Formula, Symmetry, System, experiment, Functional, Remark, Result
Co2Ni2Cu3, R-3m, -, -, LDA, -, electronic density of states near the Fermi level (within about 0.4 eV) 0.960 states/eV per atom; spin polarization ratio near the Fermi energy -54.83 %; largest on-site spin moment 1.464 μB
monoclinic VPtS4, "C2/m, monoclinic", -, -, r2SCAN+D3(BJ), -, electronic density of states near the Fermi level (within about 0.4 eV) 0.303 states/eV per atom; spin polarization ratio near the Fermi energy 59.39 %; largest on-site spin moment 1.161 μB
PdTe2, P-3m1, "Zr substituting for Pd, 1 in 9", -, HSE12, -, electronic density of states near the Fermi level (within about 0.4 eV) 0.339 states/eV per atom
Ta4W3Ir, Pmmm, "Hf substituting for Ta (next to 8 W), 12.5% Hf", -, r²SCAN, -, electronic density of states near the Fermi level (within about 0.4 eV) 0.523 states/eV per atom
cubic Mn3Ge, "Pm-3m, cubic", -, "Mn3Ge (P63/mmc): ordered moment 2.5 μB (for Mn, roughly, at 100 K, by neutron diffraction, on a powder)", r²SCAN, -, electronic density of states near the Fermi level (within about 0.4 eV) 0.742 states/eV per atom; spin polarization ratio near the Fermi energy -33.91 %; largest on-site spin moment 3.253 μB
Sc2Ni2Si, Immm, -, -, LDA, -, electronic density of states near the Fermi level (within about 0.4 eV) 0.774 states/eV per atom
orthorhombic IrCu2Al4, "Cmmm, orthorhombic", "neutral V_Ir center, 28-atom supercell", -, HSE06, -, electronic density of states near the Fermi level (within about 0.4 eV) 0.192 states/eV per atom
monoclinic Zr6AlC4, "P2_1/m, monoclinic", -, -, MS0, -, electronic density of states near the Fermi level (within about 0.4 eV) 0.340 states/eV per atom
tetragonal Sc12TiIn3, "P4/mmm, tetragonal", -, -, r2SCAN+rVV10, -, electronic density of states near the Fermi level (within about 0.4 eV) 1.345 states/eV per atom
hexagonal WAl5, "P6_322, hexagonal", "Cu_W center, 1 of 6 replaced", -, r2SCAN+rVV10, -, electronic density of states near the Fermi level (within about 0.4 eV) 0.271 states/eV per atom
tetragonal ScTi2Al4, "I4/mmm, tetragonal", "Hf_Ti center, 1 of 8 replaced", -, HSE06, -, electronic density of states near the Fermi level (within about 0.4 eV) 0.612 states/eV per atom
NbWSi3C5, P3m1, "neutral Cu interstitial, 40-atom cell", -, PBEsol, "doubtful: the cells may differ in a second way, such as a distortion that only some of them made, so their differences needn't come from the stated change", electronic density of states near the Fermi level (within about 0.4 eV) 0.230 states/eV per atom
cubic V2W, "Fd-3m, cubic", -, -, HSE06, -, electronic density of states near the Fermi level (within about 0.4 eV) 0.405 states/eV per atom; arithmetic mean of the Voigt and Reuss shear moduli 106.7 GPa; Hill-averaged Young's modulus 282.1 GPa; single-crystal elastic constant C11 415.3 GPa; single-crystal elastic constant C12 190.1 GPa; single-crystal elastic constant C44 102.8 GPa
hexagonal IrSb, "P6_3/mmc, hexagonal", -, -, optB86b-vdW, -, electronic density of states near the Fermi level (within about 0.4 eV) 0.493 states/eV per atom
tetragonal BaZnGa2Al, "I-4m2, tetragonal", -, -, HSE06, -, electronic density of states near the Fermi level (within about 0.4 eV) 0.284 states/eV per atom
cubic Nb6IrAu, "Pm-3, cubic", -, -, HSE06, -, electronic density of states near the Fermi level (within about 0.4 eV) 0.699 states/eV per atom; arithmetic mean of the Voigt and Reuss shear moduli 99.25 GPa; Hill-averaged Young's modulus 259.1 GPa; single-crystal elastic constant C11 428.5 GPa; single-crystal elastic constant C12 118.5 GPa; single-crystal elastic constant C44 73.05 GPa